First-principles data

Within r2SCAN+rVV10, Hf3Te4 [No. 12] is found to have a plasma frequency of 2.27 eV, an rms band velocity at the Fermi level of 3.60 ×10⁵ m/s, a resistivity–mean free path product (ρλ) of 36.9 ×10⁻¹⁶ Ω m², a minimum unscreened plasma frequency of 1.56 eV, a maximum plasma frequency of 2.62 eV and a ρλ product along the best axis of 27.9 ×10⁻¹⁶ Ω m². Within HSE06, Tl2CdSnSe4 [No. 121] is found to have a calculated min. direct gap of 1.11 eV, a calculated band gap including spin-orbit coupling of 0.89 eV and a calculated direct gap E_g,dir with spin-orbit coupling included of 0.89 eV. In experiments on it, the band gap is 1.32 eV (300 K, optical absorption) and the band gap is 1.39 eV (optical). Pd3Ag3Au2 [No. 47] was studied in r²SCAN, where its N_4d(E_F) of Pd in states/(eV·Pd atom) equals 0.40, its N_4d(E_F) of Ag in states/(eV·Ag atom) equals 0.048 and its N_5d(E_F) of Au in states/(eV·Au atom) equals 0.090. Within r²SCAN, Sr2PdAuAs2 [No. 187] is found to have an average imaginary part of the interband relative permittivity (800–2500 nm) of 9.1.